formula, symmetry, system, method, remark, result, observed
InS, C2/m, -, PET-OMat-S (machine-learned potential), doubtful: it includes the strain energy of another functional's geometry, heat of formation -0.49 eV/atom, InS (Pnnm): formation enthalpy = -33 kcal/mol (298 K)
hexagonal WC, -, (0001) plane strained biaxially by -2%, PET-OMat-S (machine-learned potential), -, E_strain 22.91 meV atom⁻¹; average in-plane stress (tensile positive) -18.00 GPa, -
ordered Ta0.5Nb0.5C, "P-3m1, no. 164", keeping the TaMoC2 lattice, PBE, -, lowest q = 0 optical phonon frequency ν_opt (minus sign if imaginary) -43.62 cm⁻¹, -
Ba2ZrPbO6, "P4/mmm, no. 123", -, PBEsol, -, electron effective mass m* 0.29 m₀, -
ordered Ge0.1Si0.9, "I-4, no. 82", -, PBE, -, static k value 13.4, -
Hf2TiGeO8, Cm, -, SevenNet-0 (machine-learned potential), -, heat of formation -2.90 eV/atom, -
cubic CsSnBr3, Pm-3m, "+2% uniaxial strain along [110], other dimensions held", PBE+D3(BJ), without LO-TO splitting, highest Γ-point phonon frequency 51 cm⁻¹, -
AsGa2AlP4, "P-4m2, no. 115", keeping the InGa2AlP4 lattice, BLYP, -, total DOS at the Fermi energy 0.036 states/eV per atom, -
CsAuSe, "Cmcm, no. 63", (001) plane strained biaxially by +2.25%, PBE, -, mh* (harmonic average over directions) 0.902 m₀; E_strain 2.238 meV atom⁻¹; average in-plane stress (tensile positive) 0.364 GPa, -
Mo6CoIr, Pm-3, -, PET-OMat-S (machine-learned potential), -, atomic volume 15.0 A^3/atom, -
Zr3AlC2 MAX phase, P63/mmc, -, LDA, doubtful: it includes the strain energy of another functional's geometry, heat of formation -0.84 eV/atom, -
Gd2Mo2O7, "Fd-3m, no. 227", -0.5% [001] uniaxial strain, PBEsol, -, atomic volume 12.4 A^3/atom, -
W4MoN5, P-6m2, "+3% uniaxial strain along [0001], other dimensions held", PBE, -, "near-Fermi-level density of states (DOS, window half-width ≈ 0.2 eV) 0.586 states/eV per atom", -
ordered Zr0.5Ti0.5O2, "P21212, no. 18", "-1.5% biaxial strain in (010), no Poisson relaxation", PBE, -, static k value 62.7, "unstrained Zr0.5Ti0.5O2 (Pbcn): static permittivity = 42 (ceramic, at 7 GHz)"
Ni3GeSi2, "P21/m, no. 11", (001) plane strained biaxially by -1%, PET-OMat-S (machine-learned potential), -, atomic volume 12.0 A^3/atom, -
MoN, "P63/mmc, no. 194", (0001) plane strained biaxially by -2%, LDA (VWN), -, "near-Fermi-level density of states (DOS, window half-width ≈ 0.2 eV) 0.384 states/eV per atom", -
B2 CoFe, -, -, PBE, -, atomic volume 11.6 A^3/atom, volume = 11.66 Å³/atom (diffraction)
ordered Ge0.5Si2.5N4, "Pm, no. 6", -1.6% [100] uniaxial strain, PBE, -, largest Si–ligand distance in the first coordination shell 1.769 Å; strain averaged over the two transverse directions 0.435 %, -
Al4Sb3P, P-43m, -, revTPSS, doubtful: it includes the strain energy of another functional's geometry, heat of formation -0.16 eV/atom, -
NiPd, "Pm-3m, no. 221", -, PBE, -, "near-Fermi-level density of states (DOS, window half-width ≈ 0.2 eV) 1.488 states/eV per atom; avg. Fermi velocity vF 2.715 10⁵ m/s; degree of spin polarisation around EF -63.71 %; largest local spin magnetic moment μ_spin 0.803 Bohr magnetons; energy relative to the P4/mmm phase 39.41 meV atom⁻¹", -
Ag3In3Sn2, Pmm2, -, PBE, -, heat of formation 0.07 eV/atom, -
Mg2SSe, P-4m2, -, PBEsol, -, lowest q = 0 optical phonon frequency ν_opt (minus sign if imaginary) 96.63 cm⁻¹, -
cubic perovskite RbPbI3, -, -, MS2, -, lowest q = 0 optical phonon frequency ν_opt (minus sign if imaginary) -28.89 cm⁻¹, -
Lu3GaO6, "R3, no. 146", -, MACE-MPA-0+D3(BJ) (machine-learned potential), without LO-TO splitting, highest Γ-point phonon frequency 617 cm⁻¹, -